Compound; Space group; expt.; Functional; Result
orthorhombic CuTe; -; volume 21.37 Å³/atom (diffraction); r²SCAN; cell volume per atom 24.1 Å³ per atom
Li₂CuSiP; Amm2; -; r²SCAN; ΔEf -0.24 eV per atom